DFT results

| Formula | Space group | System | measured | Method | Result |
|---|---|---|---|---|---|
| ordered Sn0.25Ge0.375Si0.375 | No. 8 | -2.4% uniaxial strain along [100] | - | LDA | theoretical band gap 0.00 eV |
| AlBN2 | No. 156 | +1% biaxial strain in the (0001) plane | - | PBE | theoretical smallest direct gap 4.928 eV |
| rocksalt InAs | No. 225 | - | InAs (F-43m): Poisson's ratio = 0.282 (isotropic average of measured elastic constants), longitudinal speed of sound = 4.2 km/s, transverse speed of sound = 2.35 km/s; InAs (sphalerite, F-43m): Debye temperature = 249 K | PBE | elastic constant C44 15.31 GPa; Poisson's ratio (Hill average) 0.321; longitudinal speed of sound in a polycrystal 3.792 km/s; transverse speed of sound in a polycrystal 1.949 km/s; elastic Debye temperature 226.1 K |
| Ti2NbS2Se4 | P3m1 | on the lattice of Ti2VS2Se4 | - | LAK | density of states within about 0.2 eV of the Fermi level 0.341 states/eV per atom |